Simulation summary

revPBE run on tetragonal HfGeZr₂S₈ (P4̄2m), neutral vacant Zr site (VZr), 24 atoms per supercell, pure elements as reference (remark: doubtful: it includes the strain energy of another functional's geometry) finished: defect formation energy = 7.20 eV
PBE run on YIn2GaO6 (R3), neutral Ga-on-Y antisite, 40-atom cell finished: mean outward NN displacement Δr around the defect = -0.166 angstrom, largest host-atom relaxation distance = 0.237 angstrom
r2SCAN+rVV10 run on monoclinic Ti₂Ni₂GeSi (P2₁/m), (010) surface plane, 7.3 Å thick layer (remark: doubtful: it includes the strain energy of another functional's geometry) finished: surface energy per unit area = 2.78 J m-2
WC run on rhombohedral ordered CoGe₀.₂₅Si₀.₇₅ (R3), neutral vacant Co site (VCo) (next to 6 Co, 2 Ge and 5 Si), 32 atoms per supercell, pure elements as reference (remark: doubtful: it includes the strain energy of another functional's geometry) finished: defect formation energy = 1.09 eV
SevenNet-0+D3(BJ) (machine-learned potential) run on BiSbSe3 (R3m) finished: volume = 27.4 Å^3/atom
PBE run on rhombohedral GaAl₄As₄Sb (R3m), (112̄0) surface plane, 8.3 Å thick layer finished: mean nearest-neighbor separation = 2.486 angstrom, film thickness measured between the outermost atomic centers = 7.381 angstrom, minimum interatomic distance = 2.447 angstrom
PBEsol0 run on monoclinic cadmium manganese telluride (CdMnTe₂) (Cm) finished: theoretical largest eigenvalue gap in the neighborhood of the Fermi level = 2.735 eV, theoretical HOMO-LUMO gap = 2.735 eV, maximum spin magnetic moment on a single atom = 4.423 Bohr magnetons; vs experimental value: CdMnTe2 (alloy, F-43m): band gap 2.2 eV (293 K, optical absorption edge)
PBE run on tetragonal BaCaTiNbO₆ (P4mm) finished: enthalpy of formation = -2.97 eV per atom
MACE-MPA-0 (machine-learned potential) run on monoclinic tantalum tungsten silicide (TaWSi₄) (C2/m), (100) surface plane, 8.0 Å thick layer finished: surface energy per unit area = 1.97 J m-2
LDA run on NiSb2O4 (P42/mbc), neutral Sb vacancy, 28-atom cell (remark: not the ground state) finished: theoretical HOMO-LUMO gap = 0.000 eV
PBE+rVV10L run on Ag, (0001) film, ~14 Å thick, outermost Ag replaced by In finished: average DOS within approximately ±0.2 eV of the Fermi level = 0.330 states/eV per atom
PBEsol run on monoclinic nickel arsenide (NiAs) (Cm), Si dopant on an As site (SiAs) (site 2 of 2), sublattice concentration 1/18 finished: unit-cell parameter a = 6.203 angstrom, lattice constant b = 10.68 angstrom, lattice constant c = 4.983 angstrom, mean dopant–neighbour distance over the 6 closest atoms = 2.320 angstrom, relative variation of the volume per atom = -0.665 %
PBEsol run on trigonal hafnium tin sulfide (HfSnS₄) (P3̄m1), neutral vacant Hf site (VHf), supercell size: 24 atoms (remark: doubtful: the moment doesn't fit the electron count, so bands are partly filled on this k-mesh) finished: total spin moment per cell = 1.441 Bohr magnetons, maximum spin magnetic moment on a single atom = 0.263 Bohr magnetons
r2SCAN+rVV10 run on La3AgSiS7 (P63), neutral La interstitial, 24-atom cell, from the pure elements (remark: doubtful: it includes the strain energy of another functional's geometry) finished: defect formation energy = 0.99 eV
WC run on hexagonal yttrium silicide (YSi₂) (P6/mmm), (112̄0) surface plane, 4.1 Å thick layer finished: workfunction = 4.15 eV; vs experimental value: YSi2 (phase not stated): work function 3.2 eV (thermionic emission)
HSE06 run on NaNO2 (Imm2), (100) surface, 8.9 Å film finished: conduction band minimum below the vacuum level = 2.47 eV
rev-vdW-DF2 run on rhombohedral hafnium zirconium titanium selenide (HfZrTiSe₆) (R3), sheet, 1L nanosheet finished: enthalpy of formation = -1.21 eV per atom
r2SCAN+D3(BJ)-ATM run on ScInN2 (Pmn21), O substituting for N (next to 1 In and 3 Sc), 1 in 16 (remark: doubtful: it includes the strain energy of another functional's geometry) finished: energy of substitution = -2.34 eV
MACE-MPA-0 (machine-learned potential) run on tetragonal HfZrGe₂O₈ (P422) finished: bulk modulus = 223 GPa
HSE06@PBE run on orthorhombic Sn₂GeSiO₈ (Cmm2) finished: theoretical largest eigenvalue gap in the neighborhood of the Fermi level = 3.605 eV, theoretical HOMO-LUMO gap = 3.605 eV
PBE run on hexagonal aluminum boride (AlB₂) (P6/mmm), (112̄0) surface plane, 6.0 Å thick layer finished: workfunction = 4.88 eV
r2SCAN run on pyrochlore In₂Ge₂O₇, neutral interstitial O (Oᵢ), 44 atoms per supercell, pure elements as reference finished: defect formation energy = 2.19 eV
PBEsol+D3 run on Ga3AlAs2Bi2 (P3m1), neutral Ga vacancy (site 2 of 3), 32-atom cell, from the pure elements (remark: doubtful: it includes the strain energy of another functional's geometry) finished: defect formation energy = 1.64 eV
HSEsol run on AlGa2As3 (I-4m2) finished: theoretical largest eigenvalue gap in the neighborhood of the Fermi level = 1.468 eV, theoretical HOMO-LUMO gap = 1.468 eV